orthorhombic Cu2AlGaO4 (Imm2) by TASK -> computed E_gap 2.30 eV [expt.: CuAl0.5Ga0.5O2 (alloy, R-3m): band gap 2.84 eV (optical absorption)]
tetragonal Sc2RuCo (P4/mmm) by HISS -> computed E_gap 0.00 eV
(100) tetragonal TiAlN surface (I-4m2), 8.3 Å thick by DFT-HSE06 -> computed E_gap 0.00 eV
(010) monoclinic Sn5Se6 surface (C2/m), 6.1 Å thick by DFT (LDA) -> computed E_gap 0.00 eV
(001) orthorhombic ZrRuIn surface (Cmcm), 11.0 Å thick by DFT-HSE06 -> computed E_gap 0.00 eV
Ca3SnSe4, (110)-oriented film, slab thickness ca. 12 Å, Miller indices {100} referred to the underlying cubic lattice by HISS -> computed E_gap 1.88 eV
(001) B1 NpSe surface, 11.4 Å thick by DFT-r2SCAN -> computed E_gap 0.00 eV
(110) orthorhombic RbNbS3 surface (Cmc21), 12.2 Å thick by DFT-HSE06 (remark: doubtful: the cells may differ in a second way, such as a distortion that only some of them made, so their differences needn't come from the stated change) -> computed E_gap 0.97 eV
MgZrPdAg (F-43m), (110) surface, 9.3 Å film by DFT-r2SCAN -> computed E_gap 0.00 eV
Zr2Ni2Sb, (100)-oriented film, thickness ≈ 10 Å, indices referred to the ordered cell, Co substituted for the outermost Ni by PBEsol+DMFT -> computed E_gap 0.00 eV
(010) orthorhombic Ta3W2Mo surface (Cmmm), 20.3 Å thick by r2SCAN+SOC -> computed E_gap 0.00 eV
HfCrAs (P-62m) by r2SCAN+rVV10 -> computed E_gap 0.00 eV
(100) orthorhombic CaMnOS surface (Cmc21), 7.5 Å thick by DFT-r2SCAN (remark: not the ground state; doubtful: the cells may differ in a second way, such as a distortion that only some of them made, so their differences needn't come from the stated change) -> computed E_gap 1.52 eV
CePtSi (I41md) by DFT-HSE06 -> computed E_gap 0.00 eV [expt.: band gap 0 eV (a metal, no gap)]
ilmenite-type MgSnO3 (R-3) by DFT-r2SCAN -> computed E_gap 3.50 eV [expt.: MgSnO3 (phase not stated): optical gap 3.38 eV (film, direct allowed, spray-deposited from 1:1 Mg:Sn solution, annealed at 500 C, Tauc plot)]
(001) orthorhombic TiAl2 surface (Pmmn), 8.4 Å thick by DFT (LDA) -> computed E_gap 0.00 eV
(101) scheelite-type CaWO4 surface, 9.5 Å thick by DFT-HSE06 -> computed E_gap 5.79 eV
LaYBi2 (R-3m), (11-20) surface, 4.5 Å film by r2SCAN+SOC -> computed E_gap 0.72 eV
orthorhombic LaYCu4Si4 (Cmmm) by DFT-HSE06 -> computed E_gap 0.00 eV
(110) tetragonal Ti2NbZn3 surface (P4/mmm), 6.0 Å thick by DFT-HSE06 -> computed E_gap 0.00 eV
triclinic Au3In2Sb2 (P-1) by DFT-r2SCAN -> computed E_gap 0.00 eV
monoclinic ZrVSnSe6 (Cm) by DFT (LDA) -> computed E_gap 0.00 eV
monoclinic Au3Al3Se5S (Cm) by DFT-HSE06 -> computed E_gap 2.02 eV
(11-20) rhombohedral BaNi3 surface (R-3m), 6.1 Å thick by DFT-PBEsol -> computed E_gap 0.00 eV
Zn5TeS2Se2 (P1) by DFT-PBEsol -> computed E_gap 1.45 eV
YFe4Sn6, (001)-oriented film, thickness ≈ 9 Å, indices referred to the ordered cell, Si substituted for the outermost Sn by HISS -> computed E_gap 0.00 eV
(100) tetragonal SrAuZnSi2 surface (I-4m2), 8.5 Å thick by DFT-HSE06 -> computed E_gap 0.00 eV
(110) tetragonal Ba4SrAu5 surface (P4/mmm), 11.0 Å thick by DFT-r2SCAN -> computed E_gap 0.00 eV
cubic HfZr3Co4Ni4In4 (P-43m) by HSE12s -> computed E_gap 0.00 eV
(100) tetragonal BaLaAu4 surface (I-4m2), 4.2 Å thick by HISS -> computed E_gap 0.00 eV
(100) tetragonal TiTa2Ge2 surface (P4/mbm), 13.4 Å thick by DFT-HSE06 -> computed E_gap 0.00 eV
monoclinic PbGeI4 (C2/m) by DFT-HSE06 -> computed E_gap 2.74 eV